DFT results

Calculations on a neutral S vacancy (next to 3 Ti) in MoTiS$_2$Se$_2$ (P3m1, No. 156) (24-atom cell) with PBE+D3(BJ) yield an average outward relaxation of the first-neighbor shell around the defect of 0.245 Å and a maximum atomic displacement in the host lattice of 0.586 Å.
With PBE, we obtain for Si$_2$CGe (R3m, No. 160) an average DOS within approximately ±0.2 eV of the Fermi level of 0.226 states/eV per atom and an average v$_F$ of 6.975 10⁵ m/s.
Calculations on a vanadium dopant on a W site in 2H-WSe$_2$ (under -0.5% of biaxial strain in the (0001) plane, 12.5% V) with vdW-DF-C09 (remark: doubtful: the moment doesn't fit the electron count, so bands are partly filled on this k-mesh) yield a total spin moment per cell of 0.669 Bohr magnetons and a largest atomic spin magnetic moment of 0.316 Bohr magnetons.
With HSEsol, we obtain for a neutral O interstitial in ScAlN2 (R-3m) (28-atom cell) a calculated largest gap near E$_F$ of 2.307 eV and a calculated gap between the highest occupied and lowest unoccupied levels of 2.307 eV.
Calculations on the bcc K(111) surface (16.6 Å film) with revPBE yield a vacuum work function of 0.8 eV. In the lab, K (A2 (bcc), Im-3m) shows a work function of 2.25 eV (photoelectric).
Calculations on Ga4Al2As3P3 (P1) with GFN1-xTB (tight binding) yield a longitudinal sound speed in the polycrystalline material of 5.176 km s⁻¹, a speed of sound (shear waves, polycrystal) of 2.926 km s⁻¹ and an elastic Debye temperature θ$_D$ of 343.2 K.
With PW91, we obtain for the Mo$_5$Ta(010) surface (Cmmm, No. 65) (20.2 Å film) a vacuum work function of 4.2 eV.
With AM05, we obtain for Zn$_2$Th$_3$La (Fmm2, No. 42) an average DOS within approximately ±0.4 eV of the Fermi level of 1.222 states/eV per atom.
With MACE-MPA-0 (machine-learned potential), we obtain for a neutral H interstitial in cubic double perovskite OsNaBa$_2$O$_6$ (30-atom cell, from the pure elements) a ΔE$_f$ of -0.7 eV.
Calculations on a neutral S self-interstitial in ordered WS$_{0.25}$Se$_{1.75}$ (P3m1, No. 156) (36-atom cell) with rev-vdW-DF2 yield a maximum atomic displacement in the host lattice of 1.499 Å.
Calculations on Ti$_2$ZrHfO$_8$ (C222, No. 21) with PBE yield a ⟨ε$_∞$⟩ of 5.489.
With r²SCAN, we obtain for ZrHfPb$_2$O$_6$ (Pmm2, No. 25) an atomic volume of 14 Å3/atom.
With PBE, we obtain for a Ga dopant on a Ge site (site 2 of 2) in GeSi$_5$ (P3m1, No. 156) (1 in 6) an a-axis length of 3.874 Å, a c of 19.27 Å, a ⟨d$_{NN}$⟩ (dopant site, 4-fold coordination) of 2.397 Å and a relative change in volume per atom of 0.022 %.
With PET-OMat-S (machine-learned potential), we obtain for TlYbSSe (R3m, No. 160) (remark: doubtful: it relaxed to a cell whose proportions differ from the given one's by over 8%) a Hill shear modulus of 24.74 GPa, a Young's modulus (Voigt–Reuss–Hill average) of 61.86 GPa, a c$_{11}$ of 80.74 GPa, a c$_{12}$ of 22.59 GPa, a c$_{13}$ of 23.96 GPa and a c$_{33}$ of 69.77 GPa.
With MACE-MPA-0+D3(BJ) (machine-learned potential), we obtain for LaKC$_2$O$_6$ (Cm, No. 8) an atomic volume of 14 Å3/atom.
Calculations on ZnAuTi$_4$ (C2/m, No. 12) with WC yield an average DOS within approximately ±0.4 eV of the Fermi level of 0.762 states/eV per atom.
With LAK, we obtain for the rock-salt PbS(001) surface (5.9 Å film) (remark: doubtful: it includes the strain energy of another functional's geometry) a surface energy σ of 0.1 J/m2.
With MACE-MPA-0+D3(BJ) (machine-learned potential), we obtain for cubic perovskite SnBaO$_3$ an atomic volume of 14 Å3/atom. Measurements on it find a volume of 13.87 Å³/atom (diffraction).
Calculations on Bi substituting for Sb in NiSb2 (Pnnm) (1 in 16) with PBE yield an average DOS within approximately ±0.4 eV of the Fermi level of 0.458 states/eV per atom.
Calculations on the HgP$_4$(010) surface (P2$_1$/c, No. 14) (13.0 Å film) with r²SCAN yield a surface energy σ of 0.7 J/m2.
Calculations on the rutile HfO$_2$(001) surface (6.4 Å film) with PBEsol yield a surface energy σ of 1.7 J/m2.
With PBE+D3(BJ), we obtain for La$_8$O$_4$Se$_3$S$_5$ (P1, No. 1) (remark: doubtful: it includes the strain energy of another functional's geometry) an enthalpy of mixing ΔH$_{mix}$ from the P21/c end members La$_2$OSe$_2$ and La$_2$OS$_2$ of 10.86 meV/atom.
Calculations on the MoTaCN(11$\bar{2}$0) surface (P$\bar{6}$m2, No. 187) (10.8 Å film) with r²SCAN yield a calculated E$_{gap}$ of 0.0 eV.
Calculations on a neutral In vacancy (site 2 of 2) in defect chalcopyrite In$_2$ZnSe$_4$ (under -1% of biaxial strain in the (001) plane, 35-atom cell) with PBE yield a total spin moment per cell of 1 Bohr magnetons and a largest atomic spin magnetic moment of 0.126 Bohr magnetons.